We ran DFT (PBEsol) on KSrSCl (space group R3m) and found that its electron effective mass is 0.37 electron masses.
When layered hexagonal MgMoN2 (+1% uniaxial deformation along [0001]) is calculated with DFT (r2SCAN), the mean transverse strain is -0.113 %.
When BaSnSeO6 (space group P312) is calculated with MVS, the electron effective mass is 0.55 electron masses.
We ran DFT (PBEsol) on Pt10PdAu (space group C2/m) and found that its volume is 15 Å³ per atom.
We ran HSEsol on Zn2AsI (space group I-42d) and found that its calculated band gap is 2.1 eV.
When SiSe2 (space group C222_1) is calculated with r²SCAN-L, the volume is 29 Å³ per atom. When SiSe2 (Ibam) is measured, the volume is 28.28 Å³/atom (diffraction).
When MnIrTe (space group F-43m) is calculated with MACE-MPA-0 (machine-learned potential), the lowest optical phonon at the zone centre (negative if imaginary) is 160.6 cm⁻¹.
When LaPdBi2 (space group P4/nmm) is calculated with N12, the density of states within about 0.2 eV of the Fermi level is 0.677 states/eV per atom.
When HfZrPdZn (space group P4mm) is calculated with PET-OMat-S (machine-learned potential), the volume is 18 Å³ per atom.
We ran PBEsol+D3 on Pb2CdI6 (space group P-31m) and found that its volume is 38 Å³ per atom.
When chalcopyrite CuInS2 ((100) plane strained biaxially by -3%, remaining dimensions unchanged) is calculated with PET-MAD-S 1.6 (machine-learned potential), the energy relative to the unstrained cell is 19.02 meV/atom and the mean in-plane stress, positive in tension is -5.155 GPa.
We ran PBE0-1/3 on CsYCdBr6 (space group P312) (remark: without LO-TO splitting) and found that its highest zone-center phonon is 204 cm⁻¹.